Simulation summary

Cd2AsF (space group R-3m), at 10 GPa / GGA-PBE / density of states within about 0.2 eV of the Fermi level: 0.051 states/eV per atom
alpha-Li3N, (0001) in-plane biaxial strain of -1% / HSE06@PBE / computed band gap: 2.11 eV [experimental value: unstrained Li3N (P6/mmm): band gap = 2.2 eV (300 K)]
HfSSe (space group P2/m), -3% biaxial strain in the (100) plane / MACE-MPA-0+D3(BJ) (machine-learned potential) / energy relative to the unstrained cell: 21.53 meV/atom / mean in-plane stress, positive in tension: -5.370 GPa
ScAl2BP4 (space group P3m1) / PET-MAD-S 1.6 (machine-learned potential) / formation energy: -0.48 eV/atom
Hg2SSe (space group P3m1, no. 156) / Stillinger-Weber (force field) (remark: without LO-TO splitting) / highest zone-center phonon: 342 cm-1
MgZn6O7 (space group Imm2, no. 44) / PBE+D3(BJ) / hole mass (harmonic mean over directions): 0.530 m_e / shear modulus (Hill average): 37.85 GPa / Young's modulus (Hill average): 104.5 GPa / Poisson's ratio (Hill average): 0.381 / longitudinal speed of sound in a polycrystal: 6.171 km/s
HfO2 (space group P42/nmc) / SCAN / computed band gap: 5.07 eV [experimental value: HfO2 (phase not stated): band gap = 5.8 eV]
Li2SbNbO6 (space group P4/m, no. 83) / r²SCAN / volume: 11.2 Å³/atom
Ti5MoN6 (space group C2/m, no. 12) / r²SCAN / volume: 9.6 Å³/atom
In2Ga8As5Sb5 (space group Cm, no. 8), +2% (001) biaxial strain, out-of-plane dimension fixed / GGA-PBEsol / mean distance to the nearest neighbour: 2.557 Å / shortest distance from As to its first shell of neighbours: 2.468 Å / longest distance from As to its first shell of neighbours: 2.660 Å
Au4SnSb (space group R3, no. 146) / PET-MAD-S 1.6 (machine-learned potential) (remark: without LO-TO splitting) / highest zone-center phonon: 160 cm-1
GeBiSbTe4 (space group C2/m, no. 12), (010) in-plane biaxial strain of +0.5% / r²SCAN / energy relative to the unstrained cell: 0.406 meV/atom / mean in-plane stress, positive in tension: 0.416 GPa
Mn2SbCl (space group P4mm, no. 99) / rev-vdW-DF2 (remark: doubtful) / density of states within about 0.4 eV of the Fermi level: 0.507 states/eV per atom
Sc3InAlN5 (space group Cm, no. 8) / r²SCAN / lowest optical phonon at the zone centre (negative if imaginary): 138.8 cm⁻¹ / mean electronic relative permittivity: 7.953 / long-wavelength refractive index (mean over directions): 2.820
BaCaHfZrO6 (space group F-43m, no. 216), at the lattice parameters of SrCaHfZrO6 / r²SCAN / mean distance to the nearest neighbour: 2.219 Å / mean distance from the Ba site to its 12 nearest neighbours: 2.906 Å
NaCl-type LaP, at the lattice parameters of LaSe / GGA-PBEsol (remark: doubtful) / density of states within about 0.2 eV of the Fermi level: 0.089 states/eV per atom
KScSTe (space group Pmm2, no. 25) / r²SCAN / lattice constant a: 4.205 Å / lattice constant b: 4.577 Å / lattice constant c: 7.689 Å / density: 2.734 g/cm³ / mean distance to the nearest neighbour: 2.713 Å
Nb2O5 (space group P21/m, no. 11) / HSE06@PBE / computed smallest direct gap: 4.795 eV [experimental value: Nb2O5 (orthorhombic, Pbam): band gap = 3.5 eV]
Co7Ge2Si2 (space group P3m1, no. 156), (10-10) in-plane biaxial strain of +1% / DFT-LDA / magnetic moment: 0.09 μB/atom
InPtZn (space group Imma, no. 74), -2.4% [001] uniaxial strain / GGA-PBEsol / density of states within about 0.2 eV of the Fermi level: 0.329 states/eV per atom / energy relative to the unstrained cell: 2.468 meV/atom / uniaxial stress, positive in tension: -2.194 GPa
CaPb3Se2S2 (space group P4/mmm) / PET-MAD-S 1.6 (machine-learned potential) / volume: 27.4 Å³/atom
Sn3S4Se2 (space group P3m1, no. 156), (0001) in-plane biaxial strain of +1.2% / PBE+D3(BJ) / strain normal to the (0001) plane: -1.218 %
MoCrO5S (space group Pm, no. 6), (001) in-plane biaxial strain of -1.5% / PBE+D3(BJ) / lowest optical phonon at the zone centre (negative if imaginary): 32.75 cm⁻¹
Y2ScInN4 (space group R-3m, no. 166) / PBE0 / computed smallest direct gap: 3.253 eV
InCrO3 (space group Pna21, no. 33), FM / TPSS / largest spin moment on one atom: 2.774 μB [experimental value: InCrO3 (Pnma): ordered moment = 2.5 μB (for Cr, 1.5 K, neutron powder diffraction)]
Mg3Hg2ZnS6 (space group P3m1, no. 156) / PET-OMAD-S (machine-learned potential) (remark: without LO-TO splitting) / highest zone-center phonon: 386 cm-1
wurtzite BeTe (space group P63mc, no. 186) / GGA-PBE / shear modulus (Hill average): 40.05 GPa / Young's modulus (Hill average): 97.13 GPa / elastic constant C11: 114.3 GPa / elastic constant C12: 32.18 GPa / elastic constant C13: 20.56 GPa
Ni5Zn2Al3 (space group P4/mmm, no. 123) / GGA-PBE / formation energy: -0.50 eV/atom
rock salt HfN (space group Fm-3m, no. 225), -3% [001] uniaxial strain / SevenNet-0 (machine-learned potential) / energy relative to the unstrained cell: 14.89 meV/atom / uniaxial stress, positive in tension: -14.67 GPa
Ge7C (space group P3m1, no. 156) / revTPSS (remark: doubtful: the k-mesh, or the interpolation on it, may be too coarse) / density of states within about 0.2 eV of the Fermi level: 0.094 states/eV per atom
Sr2IrO4 (space group I4/mmm, no. 139), pressure: 1.5 GPa / r²SCAN / density of states within about 0.2 eV of the Fermi level: 0.501 states/eV per atom
L12 PtCu3, at the lattice parameters of PtNi3 / GGA-PBE / lowest optical phonon at the zone centre (negative if imaginary): 150.4 cm⁻¹